Simulation summary

With DFT-LDA, we obtain for In2B3As5 in #42 (at 0.5 GPa) (remark: doubtful) a density of states within about 0.2 eV of the Fermi level of 0.114 states/eV per atom.

With PW91, we obtain for ordered Hf0.2Ti0.8Se2 in #164 ((0001) in-plane biaxial strain of -2.4%) a computed band gap of 0.00 eV.

Calculations on Ti2HfBa3O9 in #25 ((100) in-plane biaxial strain of +2.4%) with GGA-PBE (remark: doubtful) yield a hole mass (harmonic mean over directions) of 1.392 m_e and an energy relative to the unstrained cell of 10.82 meV/atom.

With r²SCAN, we obtain for Sn2Ge3SSe4 in #8 ((001) in-plane biaxial strain of +1%) a lattice constant a of 12.83 Å, a lattice constant b of 5.870 Å, a lattice constant c of 9.078 Å, a density of 5.280 g/cm³, a mean distance to the nearest neighbour of 2.591 Å and a shortest distance from Ge to its first shell of neighbours of 2.425 Å.

With PBE+D3(BJ), we obtain for ordered ZrS0.5Se1.5 in #156 a density of 5.281 g/cm³, a mean distance to the nearest neighbour of 2.659 Å, a lattice constant a of 3.633 Å, a lattice constant c of 12.42 Å and a mean distance from the Zr site to its 6 nearest neighbours of 2.672 Å.

Calculations on ordered In0.75Al0.25P in #156 with GGA-PBEsol yield a mean electron effective mass of 0.10 electron masses.

With r²SCAN, we obtain for potassium hexafluorohafnate in #225 a density of 4.068 g/cm³, a mean distance to the nearest neighbour of 2.208 Å and a mean distance from the Hf site to its 6 nearest neighbours of 1.983 Å. Experiment gives K2HfF6 (C2/c) a density of 4.76 g/cm³.

Calculations on ordered Pt2Ge0.5Si0.5 in #187 with GGA-PBEsol yield a density of states within about 0.2 eV of the Fermi level of 0.453 states/eV per atom.

Calculations on InGa3Al2N6 in P3m1 with GGA-PBEsol yield a computed band gap of 0.89 eV.

Calculations on Sn3STe2 in #164 with PET-OMAD-S (machine-learned potential) yield a lowest optical phonon at the zone centre (negative if imaginary) of 26.97 cm⁻¹.

Calculations on TaNbP2 in Imm2 (-2% biaxial strain in the (010) plane) with GGA-PBEsol yield a longest distance from P to its first shell of neighbours of 2.511 Å and a strain normal to the (010) plane of 1.867 %.

Calculations on GeSb2Se2Te2 in R3m (+2% uniaxial strain along [11-20]) with rev-vdW-DF2 yield an energy relative to the unstrained cell of 1.911 meV/atom and a uniaxial stress, positive in tension of 1.069 GPa.

With GGA-PBE, we obtain for Bi2EuO4Cl in #123 a density of 7.865 g/cm³, a mean distance to the nearest neighbour of 2.427 Å, a lattice constant a of 3.929 Å, a lattice constant c of 9.154 Å and a mean distance from the Cl site to its 20 nearest neighbours of 3.640 Å. As measured, it has a = 3.881, c = 8.933 Å (diffraction).

Calculations on a 2D slab of MoW2S6 with PBE+rVV10L yield a computed smallest direct gap of 1.865 eV.

With PBE+D3(BJ), we obtain for InGaPAs in Pmm2 (+0.5% biaxial strain in the (100) plane) an energy relative to the unstrained cell of 0.530 meV/atom and a mean in-plane stress, positive in tension of 0.686 GPa.

Calculations on tin in #221 with AM05 (remark: doubtful) yield a density of states within about 0.2 eV of the Fermi level of 0.570 states/eV per atom and a mean Fermi velocity of 13.48 10⁵ m/s.